Calculated properties

HSE03 predicts that LaCuOSe [P4/nmm] has a computed smallest direct gap of 2.493 eV. In the lab, LaCuOSe (P4/nmm) shows a band gap of 2.8 eV (powder, diffuse reflectance absorption edge).
DFT (PBE) predicts that HfTi4C2N3 [Imm2] (-1% biaxial strain in the (001) plane) has a mean atomic volume of 10 Å³ per atom.
DFT (PBE) predicts that the lead zirconium titanium oxide Pb2ZrTiO6 [I4/m] has a mean atomic volume of 14 Å³ per atom.
DFT (PBE) predicts that the erbium praseodymium cobalt phosphide ErPrCo12P7 [P-6] has a formation energy per atom of -0.8 eV/atom.